Computed values

InN by PBEsol => theoretical band gap Eg 0.0 eV; vs expt.: band gap 0.7 eV (wurtzite, 298 K, approximate)
cubic CaCd3 (Pm-3m) by HSE06 => theoretical band gap Eg 0.0 eV
hexagonal Pd3Ni3Ge2Si (P-62m) by SG4 => theoretical band gap Eg 0.0 eV
cubic ScRhCu4 (F-43m), at the lattice parameters of TiRhCu4 by r2SCAN => theoretical band gap Eg 0.0 eV
hexagonal TiClI3 (P63mc), at 1.5 GPa by HSE06+D3 => theoretical band gap Eg 2.6 eV
monoclinic Zn5S2SeTe2 (Cm) by DD-RSH-CAM+SOC => theoretical band gap Eg 2.3 eV
Zr8HfTiGa2 (I4/mmm) by HSE06 => theoretical band gap Eg 0.0 eV
4H-SnS2, under biaxial strain of +4.5% in the (0001) plane, other dimensions fixed by GW (G0W0@PBE) => theoretical band gap Eg 1.8 eV; vs expt.: unstrained SnS2 (4-layer polytype, P63mc): band gap 2.22 eV (optical absorption)
TaW2Ga (P4/mmm) by HSE06 => theoretical band gap Eg 0.0 eV
V2AlC (R-3m), on the lattice of Ti2AlC by PBEsol+DMFT => theoretical band gap Eg 0.0 eV; vs expt.: unstrained V2AlC (MAX phase): band gap 0 eV (metallic, no gap)
cubic NaCdIrH6 (F-43m) by TASK => theoretical band gap Eg 4.8 eV
hexagonal Na2SeS (P63mc) by SOGGA11-X => theoretical band gap Eg 3.7 eV
Sc3BC3 (P4/mmm) by HISS => theoretical band gap Eg 0.0 eV
rhombohedral Ga5Al2PAs6 (R3m) by HSE06 => theoretical band gap Eg 1.8 eV
hexagonal CrSi2 (P6422) by HSE06 => theoretical band gap Eg 1.4 eV; vs expt.: band gap 0.35 eV (C40, thermal gap, resistivity and Hall effect)
orthorhombic TiWGe4 (F222) by HSE06 => theoretical band gap Eg 0.0 eV